DFT results

Within PBE+D3(BJ), rhombohedral AuSbSSe [R3m] is found to have a ρ of 8.164 g/cm^3, a ⟨d_NN⟩ of 2.670 Å, a unit-cell edge length a of 3.779 Å, a c lattice constant of 21.20 Å and a mean distance between the antimony site and the 4 closest atoms of 2.813 Å.
PbHfO2S [Pmm2] (at 12 GPa) was studied in HSE06@PBE, where its calculated energy band gap equals 1.8 eV.
GaInAsBi [P3m1] was studied in PBE+D3, where its incompressibility equals 46 GPa.
monoclinic Sr2Pd2In [C2/c] was studied in LDA, where its density of electronic states g(E) within roughly 0.2 eV on either side of the Fermi level equals 0.434 states/eV per atom.
orthorhombic Fe8Cu2Zn3B4 [Cmmm] was studied in PBE, where its magnetization M equals 0.7 μ_B/atom.
Within PBE, orthorhombic Sr2OF2 [Cmmm] is found to have an average electron effective mass of 0.55 m₀.
Within LDA, monoclinic Ni3Sn4 [C2/m] (biaxially strained by -2% in the (100) plane) is found to have a density of electronic states g(E) within roughly 0.2 eV on either side of the Fermi level of 0.372 states/eV per atom, an E(ε) − E(0) of 9.377 meV per atom and a half-trace of the in-plane stress tensor (compression negative) of -4.473 GPa.
InPbSi [P63/mmc] (at 1 GPa) was studied in PBE, where its density of electronic states g(E) within roughly 0.2 eV on either side of the Fermi level equals 0.451 states/eV per atom.
Within PET-OMat-S (machine-learned potential), In3Ga2N3As2 [Imm2] is found to have a ΔH_f of 0.0 eV per atom.
Within PBEsol, monoclinic OsFeSb3As [Pm] (ε = +3% along [010], all other strain components zero) is found to have a ⟨d_NN⟩ of 2.489 Å, a shortest As–neighbor distance in the first coordination shell of 2.388 Å and a distance from As to its farthest first-shell neighbor of 2.799 Å.
Within PBE, trigonal MgGeN2 [P3m1] (remark: doubtful: the gap is so narrow that the bands may be crossed or inverted) is found to have a calculated min. direct gap of 0.047 eV. As measured, MgGeN2 (Pna21) has a band gap of 4.28 eV (film, optical transmittance).
monoclinic AuSbS2 [C2/m] (at p = 1 GPa) was studied in r2SCAN, where its Fermi-level density of states equals 0.207 states/eV per atom and its average v_F equals 8.176 10⁵ m/s.
NaHF2 [R-3m] (-1.2% uniaxial strain along [0001]) was studied in PBE+D3(BJ), where its V/N equals 12 Å3/atom. Experimentally, unstrained NaHF2 (R-3m) has a volume of 11.98 Å³/atom (diffraction).
Within PBE+D3, Mg3Zn4O7 [R3m] (R3m order with 14% unlike pairs) is found to have a V/N of 12 Å3/atom.
Within PBEsol, GeSiO4 [I41md] (+0.75% uniaxial strain along [001]) is found to have an avg. transverse strain ε_T of -0.247 %.
Within LDA, monoclinic Mo3ReS6Se2 [Cm] (biaxially strained by -2.25% in the (100) plane) is found to have a density of electronic states g(E) within roughly 0.4 eV on either side of the Fermi level of 0.215 states/eV per atom.
trigonal Hf2TaC2N [P-3m1] was studied in PBEsol, where its V/N equals 11 Å3/atom.
monoclinic ZrTiO4 [P21/m] (at p = 15 GPa) was studied in PBEsol, where its V/N equals 10 Å3/atom.
Within r²SCAN+D3(BJ), Mo2SSe2Te [P21/m] (-1.2% biaxial strain in the (001) plane) is found to have a distance from Te to its farthest first-shell neighbor of 2.711 Å and an out-of-plane strain ε_⊥ for the (001) orientation of 0.840 %.
Within PET-MAD-S 1.6+D3(BJ) (machine-learned potential), TiGeO4 [P21/c] (-3% uniaxial strain along [100]) is found to have a V/N of 10 Å3/atom.
Within LDA, MoPt2-type VNi2 is found to have a V/N of 11 Å3/atom. Experimentally, it has a volume of 11.57 Å³/atom (diffraction).
rhombohedral SnSiGe2 [R3m] (uniaxial [0001] strain of -1.6%) was studied in GFN1-xTB (tight binding), where its V/N equals 25 Å3/atom.
PbZrO3 [P4mm] (-2.25% biaxial strain in the (001) plane) was studied in LDA, where its E(ε) − E(0) equals 10.20 meV per atom and its half-trace of the in-plane stress tensor (compression negative) equals -5.080 GPa.
Within vdW-DF-cx, tetragonal Sr2TiSnO6 [P4/mmm] (at p = 7.5 GPa) is found to have a V/N of 12 Å3/atom.